formula  space group  system  method  remark  result  experiment
Cd2HgZnTe4  Amm2  -  GGA-PBEsol  without LO-TO splitting  highest phonon wavenumber at q = 0 (without LO–TO splitting) 164 cm⁻¹  -
KSrRhH6  F-43m  +1% biaxial strain in the (110) plane  GGA-PBEsol  -  static dielectric constant κ 8.7  -
VGeBi  I4mm, no. 107  -  GGA-PBEsol  -  lowest q = 0 optical phonon frequency ν_opt (minus sign if imaginary) 78.87 cm⁻¹  -
Ti2WB6  R-3m, no. 166  -  GGA-PBEsol  -  theoretical band gap 0.00 eV  -
As2GeO5  Cmc2_1, no. 36  -  SG4  -  harmonic average of the effective mass of holes over crystal directions 1.918 m_e  -
KLi2SbSe2S2  Fmm2  -  GGA-PBEsol  -  theoretical band gap 1.55 eV  -
Zn2CdSe3  Cmc2_1, no. 36  -  DD-r2SCANH  -  theoretical band gap 2.52 eV  -
InSc2Hf  P4/mmm, no. 123  -  PET-MAD-S 1.6 (machine-learned potential)  doubtful: it relaxed to a cell whose proportions differ from the given one's by over 8%  enthalpy of formation -0.26 eV atom⁻¹  -
CaO  P63mc  -  rev-vdW-DF2  -  average volume per atom 16.7 Å³ per atom  CaO (Fm-3m): volume = 13.95 Å³/atom (298 K, diffraction)
RuMn  R-3m, no. 166  -  GGA-PBEsol  not the ground state; doubtful  lowest q = 0 optical phonon frequency ν_opt (minus sign if imaginary) -59.42 cm⁻¹  -
La2Y2Ge2O  I4/mmm, no. 139  -  HSE  doubtful: it includes the strain energy of another functional's geometry  enthalpy of formation -1.54 eV atom⁻¹  -
TiCu2Ga  F-43m, no. 216  -  HSE  -  theoretical band gap 0.00 eV  -
Al5P2As2Sb  I-4m2, no. 119  -  r²SCAN  doubtful  electron effective mass m* 0.44 m_e  -
Ga2Al3P2As3  R3m, no. 160  -  GFN1-xTB (tight binding)  without LO-TO splitting  highest phonon wavenumber at q = 0 (without LO–TO splitting) 418 cm⁻¹  -
CaAuH3  R3m  -  DFT-LDA  doubtful: it relaxed to a cell whose proportions differ from the given one's by over 8%  lowest q = 0 optical phonon frequency ν_opt (minus sign if imaginary) -118.7 cm⁻¹  -
stannic sulfide  R-3m, no. 166  uniaxial strain ∥ [1-100]: +4.5%  r2SCAN+D3(BJ)  without LO-TO splitting  highest phonon wavenumber at q = 0 (without LO–TO splitting) 351 cm⁻¹  unstrained SnS2 (P-3m1): highest zone-centre phonon = 339 cm⁻¹ (single crystal, room-temperature far-infrared reflectivity)
BaLaCuS2Se  Cmcm  -  GGA-PBEsol  without LO-TO splitting  highest phonon wavenumber at q = 0 (without LO–TO splitting) 264 cm⁻¹  -
Ti5TaIr2  P-4m2, no. 115  -  GGA-PBEsol  -  DOS near E_F (about ±0.2 eV) 1.212 states/eV per atom  -
InAlN2  I-42d, no. 122  under uniaxial strain of -1.5% in the [001] direction, other dimensions fixed  HSE  -  theoretical band gap 2.60 eV  Al0.5In0.5N (alloy, wurtzite, P63mc): optical gap = 2.56 eV (film, sputtered on sapphire, degenerate n-type 10^20-10^21 cm-3, Burstein-Moss shifted)
CsNaH2I4  I422, no. 97  -  PET-MAD-S 1.6 (machine-learned potential)  without LO-TO splitting  highest phonon wavenumber at q = 0 (without LO–TO splitting) 834 cm⁻¹  -
SnAs  C2/m  -  rVV10  -  theoretical band gap 0.00 eV  -
RhNiIn2  Fm-3m, no. 225  -  PET-OMat-S (machine-learned potential)  -  bulk elastic modulus 128 GPa  -
CaCo2GeP  I4mm, no. 107  in the SrCo2GeP lattice  r²SCAN  -  ρ_0λ along c 20.79 10⁻¹⁶ Ω m²  -
KAlSbH  R3m, no. 160  (0001) in-plane biaxial strain of -2%  HSE  -  theoretical lowest direct band-gap energy E_dir 2.851 eV  -